DFT results

[HISS] HgCdBeTe₃ (space group Cm, no. 8): calculated smallest direct gap = 1.791 eV
[HSE] IrKSe₂ (space group P3̄m1, no. 164): calculated smallest direct gap = 2.211 eV
[r²SCAN+D3(BJ)] wolframite-type WZnO₄, +2.4% uniaxial strain along [001]: calculated smallest direct gap = 3.324 eV
[HSE] ZnMgSe₂ (space group R3̄m, no. 166), +2% biaxial strain in the (0001) plane: calculated smallest direct gap = 1.459 eV
[GW (G₀W₀@r²SCAN)] PtN₂ (space group Pa3̄, no. 205): calculated smallest direct gap = 2.479 eV
[AM05] NbGaO₄ (space group I4̄m2, no. 119): calculated smallest direct gap = 1.988 eV
[GGA-PBEsol] In₂ScAlN₄ (space group R3̄m, no. 166): calculated smallest direct gap = 1.764 eV
[AK13] In4AlAs5 (space group I-4), on the lattice of In4AlP5: calculated smallest direct gap = 1.739 eV
[HISS] K2NaLiZn2S4 (space group C222): calculated smallest direct gap = 3.789 eV
[HISS] BaAg2TiF8 (space group P2/m): calculated smallest direct gap = 4.547 eV
[HSE] Ga₅P₃AsSb (space group R3m, no. 160): calculated smallest direct gap = 0.584 eV
[revPBE0] AlB₄P₃As₂ (space group R3m, no. 160): calculated smallest direct gap = 3.188 eV
[DD-r²SCANH] ferroelectric LiNbO3 (space group R3c), -1.2% uniaxial strain along [0001]: calculated smallest direct gap = 5.787 eV; vs lab value: unstrained LiNbO3 (R3c): smallest direct gap 3.9 eV (single crystal, 298 K, direct transition)
[HSE] Zn₂Pb₄S₃Se₃ (space group C2/m, no. 12), on the lattice of Pb4Sn2S3Se3: calculated smallest direct gap = 1.330 eV
[r²SCANh] TlSbF₄ (space group C2, no. 5): calculated smallest direct gap = 5.117 eV
[r²SCAN] PtSnZr₂S₈ (space group P3m1, no. 156): calculated smallest direct gap = 1.475 eV
[DD-RSH-CAM] Nb₂Ca₃O₈ (space group R3̄m, no. 166): calculated smallest direct gap = 7.421 eV
[HLE17] Al₂CaP₂ (space group R3̄m, no. 166), on the lattice of CaAl2As2: calculated smallest direct gap = 1.660 eV
[GLLB-SC] Zn₂SSe (space group R3m, no. 160), +2% biaxial strain in the (0001) plane: calculated smallest direct gap = 2.572 eV
[N12-SX] HfSnPt2Se8 (space group P2/m), -2.4% uniaxial strain along [100]: calculated smallest direct gap = 1.507 eV
[r²SCAN] SbO₂ (space group C2/c, no. 15), on the lattice of BiO2: calculated smallest direct gap = 2.149 eV; vs lab value: unstrained SbO2 (Pna21): band gap 3.26 eV (powder, UV-vis absorption at room temperature)
[r²SCAN+D3(BJ)] Al₄SrO₇ (space group C2/c, no. 15), +1% biaxial strain in the (001) plane: calculated smallest direct gap = 4.361 eV; vs lab value: Al4SrO7 (C2/c): optical gap 5.11 eV (powder, doped with 15% Dy3+, combustion synthesis, UV absorption)
[WC] SrInClBr2 (space group P21/m): calculated smallest direct gap = 2.894 eV
[r²SCAN] Ca3SiO5 (space group P-43m), on the lattice of Ca3GeO5: calculated smallest direct gap = 3.803 eV
[GGA-PBEsol] ThK₂GeSeS₃ (space group Pm, no. 6), on the lattice of K2ThSnSeS3: calculated smallest direct gap = 2.120 eV
[HSE] InScS₂ (space group R3m, no. 160): calculated smallest direct gap = 2.217 eV
[HISS] CaIn2SnO6 (space group R3), +1.5% biaxial strain in the (10-10) plane: calculated smallest direct gap = 4.200 eV
[AK13] KSbTe2 (space group R3m): calculated smallest direct gap = 1.729 eV
[HSE] FrLuTe2 (space group P63/mmc): calculated smallest direct gap = 2.278 eV
[HSE06+D3] BeS (space group P3̄m1, no. 164), -3% biaxial strain in the (0001) plane, other dimensions held: calculated smallest direct gap = 6.017 eV, strain energy Es = 21.16 meV per atom, ⟨σ∥⟩ (tension positive) = -7.554 GPa
[GGA-PBEsol] PbN3Cl (space group P21/m): calculated smallest direct gap = 2.795 eV
[HISS] CuLa₂LiO₂S₂ (space group P4̄m2, no. 115), +0.8% biaxial strain in the (100) plane: calculated smallest direct gap = 3.763 eV